{"formula": "RhSbS", "sg": "P213", "xc": "MACE-MPA-0 (machine-learned potential)", "enthalpy of formation [eV per atom]": -0.58}
{"formula": "Sr2Fe2BiAsN", "sg": "Cm, No. 8", "case": "1 + 1 superlattice", "xc": "HSE06", "remark": "not the ground state; doubtful", "calculated energy gap [eV]": 0.00}
{"formula": "ZrSnS2TeSe", "sg": "Pc, No. 7", "case": "2 + 2 superlattice", "xc": "SevenNet-l3i5 (machine-learned potential)", "enthalpy of formation [eV per atom]": -0.79}
{"formula": "LaCoInGaBi", "sg": "Pmm2, No. 25", "case": "2 + 2 superlattice", "xc": "r²SCAN", "average DOS within approximately ±0.4 eV of the Fermi level [states/eV per atom]": 0.640, "Hill shear modulus [GPa]": 26.79, "VRH Young's modulus [GPa]": 71.16, "VRH Poisson's ratio": 0.328, "aggregate compressional wave velocity VP [km s⁻¹]": 3.591, "aggregate shear-wave velocity VS [km s⁻¹]": 1.816}
{"formula": "TaNbGa", "sg": "I4mm", "xc": "OFR2", "volume [Å³ per atom]": 16.8}
{"formula": "WC-type ZrTe", "xc": "r²SCAN", "cell parameter a [Å]": 3.807, "c [Å]": 3.869, "mass density [g cm⁻³]": 7.485, "average nearest-neighbour interatomic distance [Å]": 2.928, "average distance between Zr and its 6 nearest neighbours [Å]": 2.928, "lab value": "a = 3.763, c = 3.862 Å (diffraction)"}
{"formula": "K2CAs2", "sg": "C2/m, No. 12", "xc": "r²SCAN", "remark": "doubtful", "electron effective mass [m₀]": 1.19}
{"formula": "ZrTa2N", "sg": "P4/nmm, No. 129", "xc": "LAK", "volume [Å³ per atom]": 16.0}
{"formula": "Ba2Zn", "sg": "I4/mmm", "xc": "HSE06", "remark": "doubtful: it includes the strain energy of another functional's geometry", "enthalpy of formation [eV per atom]": -0.13}
{"formula": "Zn4SeTe3", "sg": "R3m, No. 160", "xc": "HSE06", "absorption edge at α = 10 μm⁻¹ [eV]": 3.236, "reflectivity R(λ = 589 nm) [%]": 25.07, "RI at 589 nm": 2.998, "extinction coefficient at 589 nm": 0.144, "RI at 193 nm": 1.800, "extinction coefficient at 193 nm": 2.637}
{"formula": "Mg2YAg", "sg": "F-43m, No. 216", "xc": "PBEsol", "average DOS within approximately ±0.4 eV of the Fermi level [states/eV per atom]": 0.613}
{"formula": "GeSeS", "sg": "P-4m2, No. 115", "case": "2 + 2 superlattice", "xc": "HSE06+D3(BJ)", "optical transition energy (median) [eV]": 6.423}
{"formula": "Sn2MoWO8", "sg": "Imm2, No. 44", "case": "1 + 1 superlattice", "xc": "r²SCAN", "magnetic moment per atom [μB per atom]": 0.33}
{"formula": "MgSnSi2O6", "case": "ultrathin sheet, two layers, parallel, Sn over Mg", "xc": "r2SCAN+D3(BJ)", "remark": "doubtful: two programs disagree under rev-vdW-DF2", "calculated energy gap [eV]": 2.02}
{"formula": "WCrNi", "sg": "Imma, No. 74", "xc": "r²SCAN", "cell parameter a [Å]": 4.567, "b-axis lattice constant [Å]": 4.764, "c [Å]": 6.827, "mass density [g cm⁻³]": 13.17, "average nearest-neighbour interatomic distance [Å]": 2.460, "average distance between W and its 16 nearest neighbours [Å]": 2.798}
{"formula": "Ba4Sr6PdPt", "sg": "Pmmn, No. 59", "case": "2 + 2 superlattice", "xc": "MACE-MPA-0 (machine-learned potential)", "volume [Å³ per atom]": 49.9}
{"formula": "Ca3MgC", "sg": "Pm-3m, No. 221", "xc": "PBEsol", "maximum phonon frequency at Γ (simulation cell) [cm⁻¹]": 285.5, "VRH Poisson's ratio": 0.288, "aggregate compressional wave velocity VP [km s⁻¹]": 5.783, "aggregate shear-wave velocity VS [km s⁻¹]": 3.153, "Debye temperature from elastic constants [K]": 350.6}
{"formula": "In2Ga2AsPSb2", "sg": "P2, No. 3", "case": "1 + 1 superlattice", "xc": "PBEsol", "Hill shear modulus [GPa]": 27.90, "VRH Young's modulus [GPa]": 71.62, "maximum phonon frequency at Γ (simulation cell) [cm⁻¹]": 292.3, "VRH Poisson's ratio": 0.283, "empirical-model Hv [GPa]": 4.213, "aggregate compressional wave velocity VP [km s⁻¹]": 4.135}
{"formula": "TiCoGe", "sg": "Pnma, No. 62", "xc": "LDA", "average DOS within approximately ±0.4 eV of the Fermi level [states/eV per atom]": 0.771}
{"formula": "Fe4InGa", "sg": "P-3m1", "case": "1 + 1 superlattice", "xc": "LDA", "average DOS within approximately ±0.4 eV of the Fermi level [states/eV per atom]": 0.643, "spin polarization P close to the Fermi level [%]": -22.11, "Hill shear modulus [GPa]": 53.75, "VRH Young's modulus [GPa]": 146.5, "elastic modulus C11 [GPa]": 306.6, "elastic modulus C12 [GPa]": 135.9}
{"formula": "NaSrHgBi", "sg": "F-43m, No. 216", "xc": "WC", "enthalpy of formation [eV per atom]": -0.63}
{"formula": "NbRuCo", "sg": "P63/mmc", "xc": "MACE-MPA-0 (machine-learned potential)", "Hill shear modulus [GPa]": 113.0, "VRH Young's modulus [GPa]": 296.7, "elastic modulus C11 [GPa]": 463.3, "elastic modulus C12 [GPa]": 222.6, "elastic modulus C13 [GPa]": 157.4, "elastic modulus C33 [GPa]": 393.5}
{"formula": "rock-salt InP", "sg": "Fm-3m", "xc": "r²SCAN", "K0 [GPa]": 85, "lab value": "bulk modulus 130 GPa (6-coordinate, high-pressure phase)"}
{"formula": "Sc2NiPd", "sg": "P4/mmm", "case": "2 + 2 superlattice", "xc": "SevenNet-l3i5 (machine-learned potential)", "enthalpy of formation [eV per atom]": -0.71}